Calculated properties

Hg₂SeTe₂Zn in Imm2, #44, neutral Te self-interstitial, 30 atoms per supercell, pure elements as reference
functional: PBE
remark: doubtful: it includes the strain energy of another functional's geometry
formation energy: 1.9 eV

P-AuBr, atomically thin sheet, 4L
functional: r2SCAN+D3(BJ)
VBM depth below vacuum: 5.5 eV

NSr₂ in R-3m, #166, (11-20) surface, 7.7 Å thick film
functional: PBE
CBM depth below vacuum: 2.0 eV

ordered RbCl₀.₅Br₀.₅ in P4/mmm, #123, (110) surface, 14.5 Å thick film
functional: PBEsol
CBM depth below vacuum: 1.4 eV

SSe₃TaW in Pm, #6
functional: r2SCAN+rVV10
electronic DOS in a window of about ±0.4 eV centered on the Fermi energy: 0.336 states/eV per atom

fluorite-type Cl₂Sr in Fm-3m, #225, (110) surface, 22.0 Å thick film
functional: HSE06@PBE
calculated band-gap energy: 5.9 eV
measured: bulk Cl2Sr (Fm-3m): band gap = 7.5 eV (Cl K and L2)

Ge-IV
functional: PET-OMat-S (machine-learned potential)
V/N: 22 Å3/atom
measured: Ge (Fd-3m): volume = 22.64 Å³/atom (298 K, diffraction)

GeN₄Si₂ in P2₁/m, #11
functional: HSE06@PBE
calculated band-gap energy: 5.0 eV

S₄SnTi in Imma, #74, (110) surface, 7.6 Å thick film
functional: HSE06
CBM depth below vacuum: 5.3 eV

F₆FeLi₃ in P-31m, #162, neutral F monovacancy, cell size N_atoms = 30
functional: LDA
remark: doubtful
calculated widest gap in the density of states around E_F: 1.055 eV
calculated E_gap (HOMO-LUMO): 0.000 eV

CuAg4Al in Pm
functional: LDA
electronic DOS in a window of about ±0.4 eV centered on the Fermi energy: 0.305 states/eV per atom

Al₂B₃GaN₃P₃ in P-62m, #189
functional: PBE+D3(BJ)
bulk modulus: 81 GPa

PdPtSi₂ in Pmc2₁, #26, (010) surface, 6.0 Å thick film
functional: PBE
remark: doubtful: it includes the strain energy of another functional's geometry
surface energy: 1.9 J/m^2

ordered Ba₀.₅Sr₀.₅PtSb₃ in Amm2, #38
functional: PBEsol
remark: doubtful: it includes the strain energy of another functional's geometry
formation energy: -0.5 eV per atom

InO₃Sc in Pna2₁, #33
functional: PBE
mixing energy relative to In₂O₃ and Sc₂O₃ in the Pbcn structure: 16.99 meV per atom

GeSc₂Se₂Te₂ in Imm2, #44, (100) surface, 8.4 Å thick film
functional: LDA
CBM depth below vacuum: 4.4 eV

O₂Si in I-4, #82, (110) surface, 6.3 Å thick film
functional: SevenNet-l3i5 (machine-learned potential)
surface energy: 1.6 J/m^2
measured: O2Si (amorphous, fused silica): mean surface energy = 0.3 J/m² (approximate, solid-vapour)

AlAs₂Ga₂In₃P₄ in Cm, #8
functional: PBE+D3(BJ)
harmonic average of the effective mass of holes over crystal directions: 0.141 m0

H₄Li₂Pd in I4/mmm, #139
functional: PBE
remark: doubtful
harmonic average of the effective mass of holes over crystal directions: 1.290 m0

Al₈Ti₃W in Amm2, #38, neutral W-on-Ti antisite (site 1 of 3), cell size N_atoms = 36
functional: r2SCAN
avg. 1NN radial relaxation around the defect (+ outward, − inward): -0.012 Å
largest atomic shift in the host crystal: 0.023 Å

AlBN₂ in R3m, #160, (11-20) surface, 8.5 Å thick film
functional: HSE06@PBE
CBM depth below vacuum: 2.2 eV

BiSb₃Se₂Te₄ in R3m, #160, Sn replacing Sb (site 1 of 3), 16.7% Sn-doped
functional: PBE+D3(BJ)
length of lattice vector a: 4.200 Å
c lattice constant: 58.87 Å
average distance from the impurity site to the 6 nearest atoms: 3.054 Å
ΔV_atom/V_atom: -0.462 %

InSb, (110) surface, 9.1 Å thick film
functional: SevenNet-0 (machine-learned potential)
surface energy: 0.3 J/m^2

AlGaO₃ in R3m, #160, (11-20) surface, 10.8 Å thick film
functional: PBEsol
mean NN distance: 1.849 Å
distance between the top and bottom atomic planes of the slab: 10.55 Å
minimum interatomic distance: 1.704 Å